Compound & Space group & Functional & Calculated Eg [eV] & expt. \\
\hline
monoclinic Co3Si4O12 & C2/m & DFT-r2SCAN & 1.2 & - \\
triclinic Pd6As2Se11 & P1 & DFT-HSE06 & 1.6 & - \\
tetragonal silver niobium sulfide (Ag3NbS4) & I-42m & DFT-HSE06 & 1.8 & - \\
orthorhombic ZrOTe & Cmcm & r2SCAN+rVV10 & 0.9 & - \\
monoclinic lead tin fluoride (Pb2SnF6) & Cm & an optimally tuned hybrid with spin-orbit coupling & 5.5 & - \\
cubic rubidium silver rhodium fluoride (Rb2AgRhF6) & Fm-3m & DFT-HSE06 & 3.8 & - \\
cubic calcium vanadium oxide (CaVO2) & Fd-3m & DFT-r2SCAN & 1.5 & - \\
orthorhombic lithium copper iron oxide (Li3CuFe4O12) & Immm & DFT-r2SCAN & 0.0 & - \\
tetragonal bismuth zinc titanium oxide (Bi2ZnTiO6) & P4mm & HSE06 with spin-orbit coupling & 2.1 & - \\
tetragonal BeSiP2 & I-42d & DFT-HSE06 & 1.9 & - \\
monoclinic Cu2Cs10Te2Se5 & Cm & DFT-PBE & 1.5 & - \\
xenotime YPO4 & I41/amd & DD-RSH-CAM with spin-orbit coupling & 10.0 & optical gap = 8.55 eV (powder, 7 K, exciton peak in VUV luminescence excitation spectrum) \\